1. intermetallic HgNi (#221), -2.25% biaxial strain in the (001) plane: HSE06 volume 15.1 Å³/atom; vs measured: unstrained HgNi (P4/mmm): volume 13.99 Å³/atom (diffraction)
2. Cd7S6Se (#160): GGA-PBEsol (remark: without LO-TO splitting) top optical phonon 294 cm-1
3. Cd4STe3 (R3m): LDA (remark: doubtful: it includes the strain energy of another functional's geometry) energy of formation -0.39 eV/atom
4. intermetallic RuIn2 (#123): r²SCAN energy of formation -0.16 eV/atom
5. intermetallic Nb2Pd3 (#71), +3% uniaxial strain along [010]: r2SCAN+SOC density of states within about 0.2 eV of the Fermi level 0.703 states/eV per atom, energy relative to the unstrained cell 7.067 meV/atom, uniaxial stress, positive in tension 4.831 GPa
6. SbInO3 (#161): GGA-PBEsol lowest optical phonon at the zone centre (negative if imaginary) 71.53 cm⁻¹, mean electronic relative permittivity 5.013, long-wavelength refractive index (mean over directions) 2.239, birefringence (extraordinary less ordinary index) -0.101
7. RbKCd2Sb2 (P-3m1): PET-OMAD-S (machine-learned potential) elastic constant C44 9.87 GPa, Poisson's ratio (Hill average) 0.226, longitudinal speed of sound in a polycrystal 3.044 km/s, transverse speed of sound in a polycrystal 1.811 km/s, elastic Debye temperature 182.4 K
8. La3Fe6SiGe2 (C2/m): r²SCAN volume 19.3 Å³/atom